crystal	space group	system	functional	remark	result	lab value
cuprostibite (dicopper antimonide)	-	-	rVV10	-	a 4.069 angstrom; c-axis length 6.205 angstrom	a = 3.99, c = 6.09 Å (Cu2Sb type)
galena (lead(II) sulfide)	Fm3̄m	on the r2SCAN+rVV10 structure	r2SCAN+rVV10 with independent particles and G0W0's gap	at long wavelengths	optical index n 3.65; optical birefringence 0.000	refractive index 3.9 (at 589 nm)
NaCl-type gadolinium arsenide	-	-	RPBE	-	a 5.951 angstrom	a = 5.854 Å
α-NaFeO2-type KBiSe₂	-	on the r2SCAN+rVV10 structure	G0W0@r2SCAN	-	computed energy band gap 2.0 eV	band gap 1.09 eV (powder, diffuse reflectance)
tetragonal rutile stannic oxide	-	-	BLYP	of the electrons alone, at long wavelengths	optical index n 2.26; optical birefringence 0.0519	refractive index 2.006 (rutile), size of the birefringence 0.1 (cassiterite, single crystal, at 589 nm, natural mineral)
CsGdZnTe₃	Cmcm	-	DFT-r2SCAN	-	a 4.449 angstrom; unit cell dimension b 17.086 angstrom; c-axis length 11.807 angstrom	a = 4.416, b = 16.715, c = 11.699 Å (153 K, X-ray diffraction, on the paper's own axes)
Rb2CuVS4	Fddd	-	PBE+U	-	cell volume per atom 28 Å³/atom	volume 26.55 Å³/atom (293 K, diffraction)
portlandite slaked lime	-	-	RPBE	the highest polar mode's	TO phonon wavenumber at the Brillouin zone centre 3748 cm⁻¹	-
AlB2-type manganese diboride	-	-	B3LYP	-	spin magnetic moment of Mn 3.44 μB	ordered moment 2.6 μB (for Mn, by neutron diffraction)
caesium chromate (Cs₂CrO₄)	Pnma	-	vdW-DF2	-	a 8.567 angstrom; unit cell dimension b 6.454 angstrom; c-axis length 11.450 angstrom	a = 8.363, b = 6.226, c = 11.135 Å (diffraction, on the paper's own axes)
Ba₅(BO₃)₃F	Pnma	on the r2SCAN structure	DFT-HSE06	-	computed energy band gap 5.7 eV	optical gap 5.42 eV (orthorhombic, Sr5(BO3)3F type, single crystal, 80 K, optical absorption)
FeB-type zirconium monosilicide	-	-	MACE-MPA-0 (a learned potential that was trained on PBE), at its own relaxed structure and not DFT's	-	formation energy from the elements -0.9 eV per atom	formation enthalpy -37 kcal/mol (FeB type, 298 K)
calcium tungsten oxide (CaWO₄)	I4₁/a	-	B3LYP	-	electronic dielectric constant 3.36	electronic permittivity 3.75 (scheelite, along c)
sodium hydride (NaH)	Fm3̄m	-	r2SCANh	-	a 4.794 angstrom	a = 4.89 Å (rock salt)
β-dimolybdenum nitride	-	-	revPBE+D3	-	net magnetic moment μ 0.0 Bohr magnetons per atom	-
AlB2-type tantalum diboride	-	-	PBE0	-	bulk modulus 328 GPa	bulk modulus 336.3 GPa (AlB2-type hexagonal, powder, equation of state from high-pressure X-ray diffraction)